cubic calcium titanium oxide (space group Pm-3m), at p = 2.5 GPa / DFT-PBE / atomic volume 11.6 Å³ per atom [experiment: CaTiO3 (Pnma) at ambient pressure: volume = 11.18 Å³/atom (298 K, diffraction)]
TaWGeSi3 (space group P4mm), strained +2.25% in shear between [100] and [001] / DFT-PBEsol / electronic DOS g(E_F) 0.224 states/eV per atom / E_strained − E_unstrained 4.507 meV/atom / shear stress component 4.481 GPa
HgCd2Mg2Te5 (space group P3m1) / r²SCAN+D3(BJ) (remark: doubtful: it includes the strain energy of another functional's geometry) / formation energy -0.64 eV atom⁻¹
Ni3IrGeSi3 (space group Pm) / optB88-vdW / mean density of states in a window of roughly ±0.2 eV centred on E_F 0.292 states/eV per atom
NbZrPb2O6 (space group R3m) / SevenNet-0 (machine-learned potential) / relative total energy (Fm-3m phase taken as zero) -8.32 meV/atom
cinnabar (mercuric sulfide) (space group P3221), (0001) plane strained biaxially by -1% / DFT (LDA) / harmonic mean of the directional hole effective masses 0.595 m_e / E_strained − E_unstrained 0.999 meV/atom / average of the two in-plane principal stresses (tension taken as positive) -0.573 GPa
BeCd4Zn3Te8 (space group Pm) / DFT (LDA) / harmonic mean of the directional hole effective masses 0.221 m_e
Ti2PbBaO6 (space group I4mm) / optB86b-vdW (remark: doubtful) / harmonic mean of the directional hole effective masses 1.525 m_e
Al8P7As (space group Cm), +2% biaxial strain in the (010) plane, other dimensions held / GLLB-SC / calculated minimum direct energy gap 1.084 eV
ZnAgZrC2 (space group I-4m2) / PET-OMAD-S (machine-learned potential) / bulk modulus B_0 103 GPa
MoGeSi (space group Cmcm), (010) plane strained biaxially by -2% / DFT-PBE / mean density of states in a window of roughly ±0.2 eV centred on E_F 0.159 states/eV per atom / E_strained − E_unstrained 16.03 meV/atom / average of the two in-plane principal stresses (tension taken as positive) -8.958 GPa
hcp copper / EAM (force field) (remark: without LO-TO splitting) / highest Γ-point phonon frequency 242 1/cm
ordered Cd0.8Hg0.2Se (space group Imm2), cell parameters taken from Cd4HgS5 / DFT (LDA) / calculated minimum direct energy gap 0.502 eV
ordered ZnS0.875Se0.125 (space group Pm), uniaxial strain ∥ [010]: +1.5% / PBE+D3(BJ) / calculated bandgap energy 1.81 eV
CuSn3O4 (space group P4mm), +2% biaxial strain in the (001) plane / rev-vdW-DF2 / atomic volume 17.0 Å³ per atom
Al3In3NSb5 (space group Pm) / DFT-PBEsol / formation energy -0.02 eV atom⁻¹
CuCo (space group Cmmm) / PET-OMat-S (machine-learned potential) / atomic volume 11.4 Å³ per atom
Pb4S2SeTe (space group Pm), (100) plane strained biaxially by +1.5% / rev-vdW-DF2 / strain along the (100) plane normal -1.544 %
Zn2MnTe3 (space group Cm), +1.6% strain along [100], no Poisson relaxation / PET-OMat-S (machine-learned potential) / E_strained − E_unstrained 1.600 meV/atom / applied uniaxial stress (σ > 0 for tension) 1.048 GPa
SnSi5Ge6 (space group P3m1), (0001) plane strained biaxially by +1.5% / PET-OMat-S (machine-learned potential) / E_strained − E_unstrained 4.885 meV/atom / average of the two in-plane principal stresses (tension taken as positive) 2.188 GPa
HfVO2S2 (space group Cmmm), at 16 GPa / DFT-PBEsol / calculated bandgap energy 0.00 eV
zincblende Sn0.5Ge0.5 / DFT-PBEsol / density ρ 5.564 g/cm³ / average nearest-neighbor distance 2.647 Å / lattice parameter a 6.113 Å / ⟨d⟩ from the Sn site to its 4 NNs 2.647 Å
GeF4 (space group I4/mmm), at 2 GPa / HSE06@PBE / calculated minimum direct energy gap 6.420 eV
Ga2NiLa (space group Cmmm), (001) plane strained biaxially by +1.5% / MACE-MPA-0 (machine-learned potential) / E_strained − E_unstrained 4.473 meV/atom / average of the two in-plane principal stresses (tension taken as positive) 2.305 GPa